Simulation summary

crystal & space group & system & functional & remark & result & experiment \\
\hline
hexagonal delafossite YCuO₂ & - & (101̄0) biaxial strain, ε = -0.8% & PET-OMat-S (machine-learned potential) & - & lattice thermal conductivity (κ_xx + κ_yy + κ_zz)/3 at 300 K 16.65 W/(m·K); lattice thermal conductivity perpendicular to the c axis at 300 K 15.23 W/(m·K); κ_L along the c axis at 300 K 19.50 W/(m·K); κ_l,avg (300 K, no isotope scattering) 16.79 W/(m·K) & - \\
ordered Hf₀.₇₅Zr₀.₂₅C & P6̄m2, No. 187 & - & PBEsol & - & basal-plane ρ_e-ph at 300 K 14.36 μΩ·cm; phonon contribution to the c-axis resistivity at 300 K 10.07 μΩ·cm; dimensionless electron–phonon coupling λ_el-ph 0.221; conduction-electron mean free path at 300 K 19.24 nm & - \\
Y₂Sc₂AlN₅ & R3m, No. 160 & - & PET-OMat-S (machine-learned potential) & - & E_form -1.6 eV atom⁻¹ & - \\
Al₃BN₂P₂ & P4̄m2, No. 115 & - & r2SCAN & doubtful & electron band mass 0.37 m0 & - \\
ordered Ga₀.₂₅Al₀.₇₅N & P3m1, No. 156 & +0.75% axial strain in the [0001] direction & r2SCAN & - & calculated minimum direct band gap 3.828 eV & Ga0.25Al0.75N (alloy, wurtzite, P63mc): band gap 5.25 eV (film, 300 K, deep-UV photoluminescence) \\
BaSc₂S₂Se₂ & Cccm, No. 66 & - & HSE06 & - & calculated energy band gap 3.3 eV & - \\
AlB₂P₂Sb & P3m1, No. 156 & - & PBEsol & - & Debye temperature derived from elastic moduli 563.7 K & - \\
MgBe₂SeS₂ & Cc, No. 9 & -2.4% axial strain in the [001] direction & PBE0-1/3+SOC & - & calculated energy band gap 4.8 eV & - \\